{"compound": "tetragonal WNbInN4", "space_group": "P4122", "method": "r²SCAN", "average volume per atom [A^3/atom]": 12.3}
{"compound": "monoclinic VZrTe4", "space_group": "P2/m", "method": "r²SCAN+rVV10", "average volume per atom [A^3/atom]": 28.2}
{"compound": "tetragonal Mn2TeCl2", "space_group": "I-4m2", "method": "a test of r²SCAN+rVV10's magnetic order (no splitting calculated)", "average altermagnetic spin splitting (HSE06) [eV]": 0.000}
{"compound": "Rb2(NH2)Cl", "space_group": "Pbcm", "method": "r²SCAN+rVV10", "average volume per atom [A^3/atom]": 19.5}
{"compound": "orthorhombic MoGeBi", "space_group": "Ama2", "method": "r²SCAN+rVV10", "formation energy from the elements [eV/atom]": -0.04}
{"compound": "KSr3RuO6", "space_group": "R-3c", "method": "r²SCAN", "net magnetic moment μ [μB per atom]": 0.00}
{"compound": "trigonal BiNi2Mg", "space_group": "P3", "method": "r²SCAN+rVV10", "crystallographic density Dx [g/cm^3]": 8.46, "formation energy with respect to competing phases [meV/atom]": 93, "E_coh [eV/atom]": 3.61, "DOS at EF [per eV per atom]": 0.61}
{"compound": "cubic TiFe2Sb", "space_group": "Fm-3m", "method": "r²SCAN", "crystallographic density Dx [g/cm^3]": 8.38, "formation energy with respect to competing phases [meV/atom]": 137, "E_coh [eV/atom]": 4.29, "DOS at EF [per eV per atom]": 0.29}
{"compound": "Ba2MoN2", "space_group": "P-1", "method": "r²SCAN", "average volume per atom [A^3/atom]": 24.2}
{"compound": "rhombohedral Pb2PoS", "space_group": "R-3m", "method": "r²SCAN", "formation energy from the elements [eV/atom]": -0.44}
{"compound": "triclinic Fe5Mn2", "space_group": "P-1", "system": "(-221) surface plane", "method": "r²SCAN", "surface energy [J/m^2]": 2.16}
{"compound": "monoclinic thallium gallium diselenide", "method": "r²SCAN+rVV10", "average volume per atom [A^3/atom]": 27.7, "measured": "volume = 28.00 Å³/atom (diffraction)"}
{"compound": "orthorhombic manganese orthosilicate (Mn2SiO4)", "space_group": "Fddd", "method": "r²SCAN+U+rVV10", "shear modulus [GPa]": 56.7, "modulus of elasticity in tension [GPa]": 150, "measured": "Mn2SiO4 (olivine, Pnma): shear modulus = 54 GPa (single crystal, 298 K, isotropic average)"}
{"compound": "cubic magnesium telluride (MgTe)", "space_group": "Pm-3n", "method": "an optimally tuned hybrid with spin-orbit coupling", "calculated bandgap energy [eV]": 3.94, "measured": "MgTe (zincblende, F-43m): band gap = 3.4 eV (direct, low temperature)"}
{"compound": "tetragonal Nb4MnBaO8", "space_group": "P4/m", "method": "r²SCAN", "calculated bandgap energy [eV]": 0.00}
{"compound": "cubic GeV2O4", "space_group": "Fd-3m", "system": "start: HSE06", "method": "spin-polarised G0W0@HSE06 (with PBEsol+U's spin-orbit coupling added)", "HSE06+G0W0 band gap with spin-orbit coupling [eV]": 2.44, "conduction band edge spin splitting (HSE06+G0W0 with SOC) [eV]": 0.00, "offset of the lowest unoccupied d level above the conduction band edge from HSE06-based G₀W₀ including spin-orbit coupling [eV]": 0.96}